Computed values

formula & space group & experimental value & functional & volume [Å3/atom] \\
\hline
TiTaN3 & C2/m & - & DFT (r2SCAN) & 14 \\
monoclinic Ag$_{2}$CuF$_{6}$ & P2$_{1}$/c & - & PBE0 & 14 \\
monoclinic Mn$_{2}$Au$_{2}$Te & P2$_{1}$/m & - & r2SCAN+rVV10 & 20 \\
ZnSn2SiO5 & P21 & - & r2SCAN+rVV10 & 15 \\
cubic Bi$_{2}$O$_{3}$ & I$\bar{4}$3d & Bi2O3 (P-421c): volume = 16.91 Å³/atom (diffraction) & DFT (r2SCAN) & 22 \\
trigonal Mo$_{4}$TcO$_{14}$ & P3m1 & - & r2SCAN+U & 16 \\
tetragonal FeAgAl$_{2}$ & P4/nmm & - & DFT (r2SCAN) & 14 \\
CaBi(PO4)Cl2 & P-1 & - & r2SCAN+rVV10 & 18 \\
monoclinic Ti$_{3}$WN$_{6}$ & C2/m & - & DFT (r2SCAN) & 11 \\
orthorhombic CuZnAlSe$_{3}$ & C222$_{1}$ & - & DFT (r2SCAN) & 22 \\
orthorhombic Re$_{2}$Ru$_{3}$Os$_{2}$Ir$_{5}$ & Amm2 & - & DFT (r2SCAN) & 14 \\
Sr2SnWO6 & P63/mcm & - & DFT (r2SCAN) & 19 \\
orthorhombic Pb$_{2}$F$_{3}$ & Pca2$_{1}$ & - & r2SCAN+rVV10 & 18 \\
orthorhombic CoO$_{2}$ & Pbcn & CoO2 (Cm): volume = 10.12 Å³/atom (diffraction) & r2SCAN+U & 8 \\
Ti2SnO5 & P-3 & - & r2SCAN+rVV10 & 13 \\
orthorhombic YGeO$_{3}$ & Pnma & - & DFT (r2SCAN) & 14 \\